Calculated properties

- orthorhombic RuSb (#62), (0 1 0) slab, d_slab = 7.6 Å: HSE06 calculated band gap 0.00 eV; vs measured: bulk RuSb (Pnma): band gap 0 eV (a metal, no gap)
- rhombohedral Na2CdSnCl6 (#146), neutral point defect Cl_i, 40 atoms/cell: PBEsol calculated widest gap near the Fermi level 2.315 eV, calculated gap between filled and empty levels 0.000 eV
- stannite Cu2HgGeS4, point defect Nb_Hg, 1 in every 5 substituted: PBEsol (remark: doubtful: the moment doesn't fit the electron count, so bands are partly filled on this k-mesh) net spin moment of the cell 0.635 μB, largest spin moment on one atom 0.264 μB
- trigonal Ag2Cu7 (#162): r2SCAN lattice constant a 4.581 Å, lattice constant c 6.365 Å
- triclinic Ag4Al5 (#2), (0 1 0) slab, d_slab = 8.5 Å: HSE06 calculated band gap 0.00 eV
- orthorhombic HfPd6Zn5 (#65): PET-OMat-S (machine-learned potential) shear modulus (Hill average) 46.53 GPa, Young's modulus (Hill average) 125.7 GPa, Poisson's ratio (Hill average) 0.350, longitudinal speed of sound in a polycrystal 4.386 km/s, transverse speed of sound in a polycrystal 2.105 km/s, elastic Debye temperature 285.3 K
- monoclinic Rb4CuAu3O8 (#8): PBEsol (remark: doubtful: it relaxed to a cell whose proportions differ from the given one's by over 8%) energy of mixing from RbCuO2 and RbAuO2 in the Cmcm structure 4.760 meV/atom, hole mass (harmonic mean over directions) 2.105 m_e
- monoclinic Sn2Cr3Se8 (#12), neutral point defect Vac_Cr (site 1 of 2), 26 atoms/cell: r2SCAN mean outward shift of the defect site's first shell of neighbours 0.118 Å, largest shift of a host atom 0.142 Å
- FeSbSe (P21/c), (010) surface, 12.1 Å film: HISS ionization energy 4.98 eV
- trigonal NbWSe3Te (#156), point defect Sb_Te (site 2 of 2), 1 in every 6 substituted: r2SCAN density of states within about 0.4 eV of the Fermi level 0.535 states/eV per atom
- monoclinic RbK3Au2P2 (#6), neutral point defect Au_Rb, 32 atoms/cell: DD-r2SCANH calculated widest gap near the Fermi level 2.011 eV, calculated gap between filled and empty levels 2.011 eV
- Ca2MgIn6 (P-3m1), (10-10) surface, 11.1 Å film: rev-vdW-DF2 work function 3.65 eV
- delafossite silver aluminate (#166), point defect Ni_Al, 1 in every 7 substituted: WC (remark: doubtful: it includes the strain energy of another functional's geometry) substitution energy 5.74 eV
- Ti2Sn2S5Se3 (Cm): HSEsol calculated widest gap near the Fermi level 0.503 eV, calculated gap between filled and empty levels 0.503 eV
- Al2Ga3N3As2 (C2): PET-MAD-S 1.6 (machine-learned potential) bulk modulus 122 GPa
- Ta6Co7 μ phase, point defect Zn_Co (6-fold site), 1 in every 28 substituted: r2SCAN lattice constant a 4.842 Å, lattice constant c 25.85 Å, mean distance from the doped site to its 6 nearest neighbours 2.445 Å, change in volume per atom 0.389 %
- orthorhombic TaWV2S8 (#25), neutral point defect Ta_V (site 2 of 2), 24 atoms/cell: HSE06 (remark: doubtful: the cells may be in different spin or electronic states, so their differences needn't come from the stated change) net spin moment of the cell 4.495 μB
- tetragonal TiIrAl5 (#123), point defect Ru_Ir, 1 in every 4 substituted: LDA (remark: doubtful: it includes the strain energy of another functional's geometry) substitution energy 0.75 eV
- rhombohedral InGaSTe (#160), sheet, 1-layer-thick film: r2SCAN+D3(BJ)-ATM+SOC (remark: doubtful) electron affinity 4.24 eV
- Na2PSe3 (Cmce), S substituting for P, 1 in 4: WC (remark: doubtful: it includes the strain energy of another functional's geometry) substitution energy 1.98 eV
- RhCo6Ni2Al3 (Fmmm): BEEF-vdW density of states within about 0.4 eV of the Fermi level 1.107 states/eV per atom, spin polarisation near the Fermi level -61.11 %, largest spin moment on one atom 1.538 μB
- W2Cr, (101) film, about 12 Å thick ({310} on the underlying cubic axes), with Mo for the outermost W: optB88-vdW density of states within about 0.2 eV of the Fermi level 0.783 states/eV per atom
- monoclinic Ga2AlBAs4 (#8), (0 1 0) slab, d_slab = 9.6 Å: r2SCAN+rVV10 ionization energy 5.24 eV
- cubic AuCuSi (#216), neutral point defect O_i, 24-atom supercell, referenced to the pure elements: r2SCAN (remark: doubtful) defect formation energy -1.24 eV
- orthorhombic Ti2V4Co5Ir (#44): PET-OMat-S (machine-learned potential) transverse speed of sound in a polycrystal 2.192 km/s, elastic Debye temperature 314.9 K
- orthorhombic BaRu2O6 (#55): PBEsol+DMFT largest lasting moment of a d shell in the paramagnet 0.522 μB, largest instantaneous moment of a d shell 1.763 μB, mass enhancement of the quasiparticles 1.467
- monoclinic Sn2PtS6 (#12), sheet, 2-layer stack: r2SCAN+D3(BJ) calculated smallest direct gap 1.983 eV
- orthorhombic YB2C (#55), point defect N_B (next to 1 B and 2 C), 1 in every 16 substituted: PBEsol substitution energy 1.28 eV
- rhombohedral lithium hexafluoroplumbate (Li2PbF6) (#146), point defect Mg_Li (site 1 of 2), 1 in every 8 substituted: r2SCAN substitution energy -2.01 eV
- PbZnS2 (P3m1), Cl substituting for S (site 4 of 4), 1 in 16: r2SCAN+D3(BJ) lattice constant a 3.865 Å, lattice constant c 15.37 Å, mean distance from the doped site to its 3 nearest neighbours 2.855 Å, change in volume per atom 1.151 %
- hexagonal Hf2Co12Si7 (#174), point defect Fe_Co (4-fold site), 1 in every 24 substituted: PBEsol (remark: doubtful) substitution energy 0.32 eV
- tetragonal TaTi2O6 (#136), (0 0 1) slab, d_slab = 8.9 Å: HSE06 largest spin moment on one atom 0.580 μB